Simulation summary

Ti₃NiRu₂ [P4/mmm, no. 123] by r2SCAN => shear modulus G 94.7 GPa, Young's modulus of elasticity 246 GPa, Poisson's ratio 0.30, density ρ 7.94 g/cm^3, inverse volume compressibility 205 GPa, A^U 0.12
CoHC5O4 [C2/m] by r2SCAN => volume magnetization μ_0M 0.32 T
NiMn₃Cr₂(PO₄)₆ [P1, no. 1] by r2SCAN+U shifted to the HSE06 gap => refractive index at 589 nm in a direction 43° from the a axis 2.15, refractive index at 589 nm at 34° to the c axis 2.16, refractive index at 589 nm in a direction 27° from the b axis 2.18
PtAu₁₄Zn [Amm2, no. 38] by r2SCAN => average net Bader charge per Pt atom -0.24 e, average net Bader charge per Au atom -0.03 e, average net Bader charge per Zn atom 0.72 e
AlTiV2O6 [R3] by r2SCAN+U => electron eff. mass (ab plane) 9.8 m₀, electron effective mass along c 25 m₀
Rb₆AuH₂Cl₃ [C2/m, no. 12] by HSE06 => theoretical bandgap 3.82 eV
Sr₂Zn₃Al₄Si [P4̄m2, no. 115] by r2SCAN => optical absorption per unit volume of a small spherical particle in water between 400 and 700 nm 11 μm²/μm³, optical absorption per unit volume of a small spherical particle in water between 700 and 1350 nm 6.5 μm²/μm³
Li₃Mg₂OsO₆ [C2/m, no. 12] by r2SCAN => electron band mass 5.00 m₀
LaMg₄Pt₂ [P4₂/mnm, no. 136] by r2SCAN => mean Bader atomic volume of lanthanum 23.8 Å³, mean Bader atomic volume of magnesium 7.3 Å³, mean Bader atomic volume of platinum 46.7 Å³
C16H13BrO [P-1] by r2SCAN+rVV10 shifted to the HSE06 gap => static index of refraction (electronic only) 1.88, optical permittivity ε_opt 3.53, 589 nm refractive index 1.97, long-wavelength refractive-index anisotropy 0.551, refractive-index anisotropy at 589 nm 0.693, Abbe number (ν_d) 11
Na₂CeUS₄ [P2/m, no. 10] by r2SCAN => distance to the convex hull 0.0 meV/atom, E_coh 4.85 eV per atom, density ρ 4.68 g/cm^3, formation energy per atom including spin-orbit coupling -1.913 eV per atom
G-phase Hf₆Co₁₆Ge₇ by r2SCAN (remark: metallic, and in good metals electrons carry most of the heat) => K/μ 1.74, compressional wave velocity 5.48 km s⁻¹, transverse sound velocity 3.13 km s⁻¹, average acoustic velocity 3.48 km s⁻¹, Debye temp. 439 K, lower limit of lattice thermal conductivity 1.2 W/m·K
CrMnRuSi [F4̄3m, no. 216], Mössbauer hyperfine parameters of 99Ru by r2SCAN => Ru Mössbauer isomer shift with respect to ruthenium metal -0.29 mm/s, ruthenium nuclear quadrupole coupling e²Qq 0.00 mm/s
C₄H₂CuN₂O₂ [C2/c, no. 15] by r2SCAN+rVV10 shifted to the HSE06 gap => a-axis refractive index at 589 nm 1.71, refractive index along the b axis at 589 nm 1.87, refractive index along c* at a wavelength of 589 nm 2.01
Sr₄Bi₂O [I4mm, no. 107] by r2SCAN shifted to the HSE06 gap + SOC => ordinary refractive index at 589 nm 3.25, index of refraction for c-polarized light (589 nm) 3.49
Fe₁₄CoRu [Cmmm, no. 65] by r2SCAN + SOC => magnetocrystalline anisotropy constant 0.36 MJ/m³, magnetic anisotropy energy (MAE) 0.028 meV per magnetic atom, anisotropy field 0.36 T, hardness parameter κ 0.27, upper limit of the energy product 608 kJ/m³, spin-only saturation magnetization μ₀M_s 2.47 T
Y₆SbS₅ [C2/m, no. 12] by r2SCAN => average net Bader charge per Y atom 1.73 e, average net Bader charge per Sb atom -1.83 e, average net Bader charge per S atom -1.71 e
Na₁₀CaSn₁₂ [I4̄3m, no. 217], Mössbauer hyperfine parameters of 119Sn by r2SCAN => δ(Sn) relative to CaSnO₃ or SnO₂ 2.26 mm/s, quadrupole splitting ΔE_Q of Sn 0.76 mm/s, tin electric field gradient (V_zz) -8.39 ×10²¹ V/m², η_Q(Sn) 0.76
HfAuZn₂ [Cmcm, no. 63] by r2SCAN => d_NN(Zn–Zn) 2.44 Å, nearest-neighbour Au–Zn distance 2.58 Å, nearest-neighbour Hf–Au distance 2.84 Å
NaInSnS₄ [I4̄, no. 82] by r2SCAN+rVV10 => electron eff. mass (ab plane) 0.33 m₀, electron effective mass along c 0.36 m₀
Pd₈Ge₂As [C2/m, no. 12] by r2SCAN => formation energy -0.43 eV per atom
LiMn2(PO4)2·2H2O [P1] by r2SCAN+U => distance to the convex hull 19 meV/atom, density ρ 3.01 g/cm^3
Mg2Pt [I4/mcm] by r2SCAN => formation energy -0.74 eV per atom; vs lab value: formation enthalpy = -196 kJ/mol (at 298 K, by solution calorimetry)
LaNi₄Cu [Cmmm, no. 65] by r2SCAN => lanthanum electric field gradient (V_zz) 6.96 ×10²¹ V/m², η_Q(La) 0.12, La quadrupolar coupling magnitude 34.7 MHz, La NQR frequency ν_NQR (highest line) 7.42 MHz, copper electric field gradient (V_zz) -5.81 ×10²¹ V/m², η_Q(Cu) 0.92